1. Y$_2$VAu$_3$ [R-3m]: r²SCAN volume 21 Å³ per atom
2. CaCdCu$_4$O$_6$ [Pmm2], (100) plane strained biaxially by -3%: HSE12s volume 11 Å³ per atom
3. Hf$_2$NbSi [P4/mmm]: MS-B86bl volume 18 Å³ per atom
4. TaNi$_2$Si$_2$ [Fmmm]: PBEsol volume 13 Å³ per atom
5. RhGeO$_4$ [Cmmm], -1% axial strain in the [010] direction: MACE-MPA-0 (machine-learned potential) volume 10 Å³ per atom
6. Li2PtH6 [Fm-3m], +2.4% biaxial strain in the (001) plane: CHGNet 0.3.0 (machine-learned potential) volume 9 Å³ per atom
7. CdPSeS$_2$ [C2/m]: rVV10 volume 24 Å³ per atom
8. cubic AlN [F-43m]: MEAM (force field) volume 10 Å³ per atom [measured: AlN (P63mc): volume = 10.43 Å³/atom (diffraction)]
9. RuGa$_2$ [Fddd]: r²SCAN volume 14 Å³ per atom
10. Ga$_2$Te$_3$ [I4$_1$md], (001) plane strained biaxially by -1.5%: rev-vdW-DF2 volume 35 Å³ per atom
11. ZnPt$_2$In [Pmm2], (010) plane strained biaxially by +1%: LDA volume 15 Å³ per atom
12. HfZrAuAg [P4mm]: PBEsol volume 19 Å³ per atom
13. Sc$_2$Co$_4$BCSi$_2$ [Amm2]: BLYP volume 12 Å³ per atom
14. AlB3N4 [P-4m2]: WC volume 7 Å³ per atom
15. NiAs-type BaO: LDA volume 20 Å³ per atom
16. YTi3Al8 [R3m]: r²SCAN volume 17 Å³ per atom
17. MgGa$_2$Se$_2$Te$_2$ [C2], (100) plane strained biaxially by +2%: r2SCAN+D3(BJ) volume 29 Å³ per atom
18. VCrC [P3m1]: MACE-MPA-0 (machine-learned potential) volume 10 Å³ per atom
19. LaCoIn5 [P4/mmm]: r2SCAN+rVV10 volume 23 Å³ per atom
20. HfNbZn$_6$ [P4/mmm]: TPSS volume 15 Å³ per atom
21. ordered Mg$_{0.5}$Zn$_{0.5}$Sr [Fm-3m]: optB86b-vdW volume 32 Å³ per atom
22. CuAsN$_2$ [I-42d]: r²SCAN volume 11 Å³ per atom
23. Zr$_2$PbGeS$_6$Se$_2$ [Cm]: rVV10 volume 24 Å³ per atom
24. NaBa4B3N6 [Im-3m]: LAK volume 18 Å³ per atom [measured: volume = 17.72 Å³/atom (diffraction)]